Simulation summary

## Ru2GeSi (space group P21), +1.5% biaxial strain in the (001) plane
DFT (PBEsol) results
lowest optical phonon at the zone centre (negative if imaginary): 131.5 cm⁻¹

## L12 MnPt3, under 6 GPa pressure
r2SCAN meta-GGA results
remark: without LO-TO splitting
highest zone-center phonon frequency: 223 cm⁻¹

## TiBiFe2O6 (space group R3, rhombohedral), under 6 GPa pressure
DFT (PBE) results
volume: 11.3 Å³ per atom

## SrBaTi2O6 (space group Fm-3m)
DFT (PBE) results
density: 5.455 g/cm³
mean distance to the nearest neighbour: 2.159 Å
lattice constant a: 7.976 Å
mean distance from the Ba site to its 12 nearest neighbours: 2.820 Å

## AlBN2 (space group P3m1, trigonal), under uniaxial strain of +1.2% in the [0001] direction
DFT (PBEsol) results
lattice constant a: 2.845 Å
lattice constant c: 4.725 Å
density: 3.299 g/cm³
mean distance to the nearest neighbour: 1.647 Å
shortest distance from B to its first shell of neighbours: 1.528 Å
longest distance from B to its first shell of neighbours: 1.528 Å

## SnSi3 (space group R3m, rhombohedral)
DFT (PBEsol) results
volume: 23.3 Å³ per atom

## AlB3N4 (space group P3m1, trigonal), +1% equibiaxial strain in (11-20)
DFT (PBEsol) results
theoretical band gap: 3.28 eV

## InGa3N4 (space group Amm2)
DFT (PBEsol) results
volume: 12.4 Å³ per atom

## TiO2 (space group P6222)
PET-OMat-S (machine-learned potential) results
remark: without LO-TO splitting
highest zone-center phonon frequency: 964 cm⁻¹
experiment: TiO2 (rutile, P42/mnm): highest zone-centre phonon 24.78 THz (B2g mode, Raman scattering)

## BiScSTe2 (space group R3m, rhombohedral)
HSE06 hybrid DFT results
theoretical smallest direct gap: 0.945 eV

## CdMnSSe (space group R3m, rhombohedral)
MACE-MPA-0 (machine-learned potential) results
remark: not the ground state
volume: 20.8 Å³ per atom

## scandium mononitride (space group P6_3/mmc, hexagonal), +0.75% equibiaxial strain in (0001)
DFT-LDA results
lattice constant a: 3.687 Å
lattice constant c: 4.400 Å
density: 3.780 g/cm³
mean distance to the nearest neighbour: 2.129 Å
shortest distance from Sc to its first shell of neighbours: 2.129 Å
longest distance from Sc to its first shell of neighbours: 2.200 Å
experiment: unstrained ScN (cubic, Fm-3m): density 4.21 g/cm³ (theoretical (fully dense) density)

## SnAsF (space group F-43m, cubic), under 1.5 GPa pressure
r2SCANh results
remark: doubtful: the run may have ended in a false, metastable or unconverged electronic or spin state
theoretical smallest direct gap: 0.256 eV

## Ga3Te2Se, freestanding sheet
r2SCAN+rVV10 results
remark: doubtful
ionization potential: 5.48 eV

## W4Se5Te3 (space group Cm), +1.5% uniaxial strain along [001]
PBE+D3(BJ) results
volume: 21.8 Å³ per atom

## niobium metal
DFT-LDA results
volume: 17.0 Å³ per atom
experiment: volume 18.56 Å³/atom (diffraction)

## PbGa4Te7 (space group P-3m1, trigonal), -4.5% equibiaxial strain in (0001), other strain components zero
PBE+D3(BJ) results
mean distance to the nearest neighbour: 2.780 Å
shortest distance from Te to its first shell of neighbours: 2.706 Å
longest distance from Te to its first shell of neighbours: 3.127 Å

## SiC (space group P3m1)
DFT (PBEsol) results
lattice constant a: 2.969 Å
lattice constant c: 16.64 Å
density: 3.144 g/cm³
mean distance to the nearest neighbour: 1.845 Å
shortest distance from Si to another atom: 1.838 Å
experiment: SiC (6H, P63mc): density 3210 kg/m³ (300 K)

## niobium mononitride (space group P6_3mc, hexagonal), under 9 GPa pressure
r2SCAN meta-GGA results
density of states within about 0.2 eV of the Fermi level: 0.242 states/eV per atom
mean Fermi velocity: 3.264 10⁵ m/s

## NiSi2 (space group Fm-3m), +5.4% shear strain between [001] and [110]
DFT (PBEsol) results
mean distance to the nearest neighbour: 2.304 Å
shortest distance from Si to its first shell of neighbours: 2.304 Å
longest distance from Si to its first shell of neighbours: 2.364 Å

## Sb4As3I3 (space group C2/m, monoclinic), -1% equibiaxial strain in (001)
DFT-LDA results
density of states within about 0.2 eV of the Fermi level: 0.448 states/eV per atom
energy relative to the unstrained cell: 1.116 meV/atom
mean in-plane stress, positive in tension: -0.547 GPa

## Si2GeSn (space group R3m, rhombohedral), under uniaxial strain of +0.8% in the [1-100] direction
PET-MAD-S 1.6 (machine-learned potential) results
energy relative to the unstrained cell: 0.406 meV/atom
uniaxial stress, positive in tension: 0.700 GPa

## MoMn3Zn4 (space group P4/mmm, tetragonal)
DFT (PBEsol) results
density of states within about 0.2 eV of the Fermi level: 0.555 states/eV per atom
spin polarisation near the Fermi level: -14.05 %
largest spin moment on one atom: 3.052 μB

## InGaScAlO6 (space group R3, rhombohedral), under uniaxial strain of +1% in the [0001] direction
DFT (PBEsol) results
mean electron effective mass: 0.35 electron masses